First-principles data

Formula & Symmetry & System & expt. & Method & Remark & Result \\
\hline
tetragonal LaRhAs & I4$_1$md, tetragonal & - & a = 4.187, c = 14.95 Å (diffraction) & r²SCAN & - & unit-cell parameter a 4.207 Å; unit-cell parameter c 14.94 Å; ρ 7.955 g/cm³; mean NN distance 2.707 Å \\
tetragonal MnPd$_5$ & P4/mmm, tetragonal & - & - & GGA-PBEsol & not the ground state & calculated energy band gap 0.0 eV \\
trigonal SnSi$_6$C & P3m1, trigonal & - & - & r²SCAN & - & V/N 19 Å³/atom \\
TiSi2 & P6422 & - & TiSi2 (Fddd): volume 14.14 Å³/atom (diffraction) & r²SCAN & - & V/N 14 Å³/atom \\
trigonal Sn$_2$Sb$_2$STe$_4$ & P$\bar{3}$m1, trigonal & - & - & LDA & without LO-TO splitting & highest Γ-point phonon frequency 194 cm^-1 \\
Cu2HgSnSe2Te2 & Fmm2 & - & - & r²SCAN & without LO-TO splitting & highest Γ-point phonon frequency 208 cm^-1 \\
RhNiZn2 & Fm-3m & - & - & PET-OMat-S (machine-learned potential) & - & heat of formation -0.3 eV per atom \\
tetragonal LaMo$_2$Ge$_2$C & P4/mmm, tetragonal & - & - & GGA-PBEsol & - & lowest optical-branch frequency at the BZ center (negative for an imaginary mode) 121.8 cm^-1 \\
monoclinic HfZrS$_2$Te$_2$ & Cm, monoclinic & - & - & HSE06+D3(BJ) & - & B$_0$ 38 GPa \\
Zr4Fe2Pt2Bi3Sb & C2 & - & - & HSE & - & lowest optical-branch frequency at the BZ center (negative for an imaginary mode) 75.52 cm^-1 \\
rhombohedral magnesium sulfide & R3m, rhombohedral & - & MgS (Fm-3m): volume 17.61 Å³/atom (diffraction) & PET-MAD-S 1.6 (machine-learned potential) & - & V/N 23 Å³/atom \\
HfTa3Nb4 & P4/mmm & - & - & r²SCAN & - & DOS within ~0.2 eV of E$_F$ 1.493 states/eV per atom \\
orthorhombic ScCuSnS$_3$ & Cmc2$_1$, orthorhombic & - & - & SevenNet-0+D3(BJ) (machine-learned potential) & - & V/N 19 Å³/atom \\
TaRu2Cu & I-4m2 & on the lattice of TaRu2Pt & - & HSE & - & DOS within ~0.2 eV of E$_F$ 0.401 states/eV per atom; spin polarization around the Fermi energy -29.75 %; maximum spin magnetic moment on a single atom 1.323 μ_B \\
tetragonal Hf$_3$TiRh$_2$ & P4mm, tetragonal & - & - & LDA+SOC & - & DOS within ~0.2 eV of E$_F$ 0.725 states/eV per atom \\
rhombohedral GaAlP$_2$ & R$\bar{3}$m, rhombohedral & biaxially strained by +2% in the (0001) plane & - & SOGGA & - & lowest optical-branch frequency at the BZ center (negative for an imaginary mode) 55.05 cm^-1 \\
monoclinic Ca$_4$Sn$_2$SeO$_7$ & Pm, monoclinic & - & - & LDA & - & heat of formation -2.6 eV per atom \\
tetragonal BaSr$_2$Ga & P4/mmm, tetragonal & - & - & GGA-PBEsol & - & ρ$_{0λ}$ averaged over transport directions 22.55 10⁻¹⁶ Ω m²; ρ$_{0λ}$ within the basal plane 19.79 10⁻¹⁶ Ω m²; ρλ along the c-axis 31.28 10⁻¹⁶ Ω m²; Poisson's ratio ν$_H$ in the Hill approximation 0.224; isotropic aggregate V$_P$ 2.851 km s⁻¹; isotropic aggregate V$_S$ 1.701 km s⁻¹ \\
monoclinic Sr$_2$YInAg$_2$Se$_6$ & Cm, monoclinic & - & - & GGA-PBEsol & - & B$_0$ 56 GPa \\
tetragonal Ti$_2$ZrNi$_4$Sb$_4$ & I$\bar{4}$2m, tetragonal & +4.5% [100]/[001] shear strain & - & GGA-PBEsol & - & lowest optical-branch frequency at the BZ center (negative for an imaginary mode) 101.9 cm^-1 \\
hexagonal BaMgAu & P$\bar{6}$m2, hexagonal & - & - & revTPSS & - & DOS within ~0.2 eV of E$_F$ 0.653 states/eV per atom; average Fermi velocity 5.007 10⁵ m/s \\
tetragonal Tl$_2$PBi & I$\bar{4}$2d, tetragonal & - & - & GGA-PBEsol & - & DOS within ~0.2 eV of E$_F$ 0.139 states/eV per atom \\
γ-silicon nitride & - & biaxially strained by +2% in the (111) plane & unstrained Si3N4 (beta, P63/m): highest zone-centre phonon 1045 cm⁻¹ (ceramic, 300 K, micro-Raman) & HSE & without LO-TO splitting & highest Γ-point phonon frequency 954 cm^-1 \\
monoclinic BaZnGa & C2/m, monoclinic & - & - & GGA-PBEsol & - & lowest optical-branch frequency at the BZ center (negative for an imaginary mode) 63.54 cm^-1; electron-phonon coupling constant λ 1.131; electron mean free path λ (300 K) 1.989 nm \\
Gd3GaO & Pm-3m & - & - & LDA+U & not the ground state & net magnetic moment μ 4.3 μB per atom \\
trigonal lithium hexafluorogermanate & P$\bar{3}$1m, trigonal & - & - & HSE & - & calculated energy band gap 8.9 eV \\
hexagonal CsLuSe$_2$ & P6$_3$/mmc, hexagonal & - & - & r²SCAN & - & heat of formation -2.0 eV per atom \\
monoclinic Al$_2$PSb & Cm, monoclinic & - & - & HSE & - & mean Al–neighbor distance (4 nearest neighbors) 2.522 Å \\
orthorhombic Cu$_2$ZnSiS$_2$Se$_2$ & Fmm2, orthorhombic & biaxially strained by -3% in the (001) plane & - & HSE & - & longest Zn–neighbour distance in the first coordination sphere 2.431 Å; out-of-plane strain normal to (001) 3.475 % \\
La4Pt2Cu5Ag & Fmm2 & - & - & r²SCAN & - & mean Ag–neighbor distance (3 nearest neighbors) 2.643 Å \\
monoclinic Ac$_4$N$_2$Se$_3$ & C2/m, monoclinic & - & - & r²SCAN & doubtful: this method may have relaxed the cell to another structure than the given one & V/N 30 Å³/atom \\
tetragonal TiIrGeSi & P4mm, tetragonal & - & - & HSE & - & DOS within ~0.2 eV of E$_F$ 0.408 states/eV per atom; average Fermi velocity 4.943 10⁵ m/s \\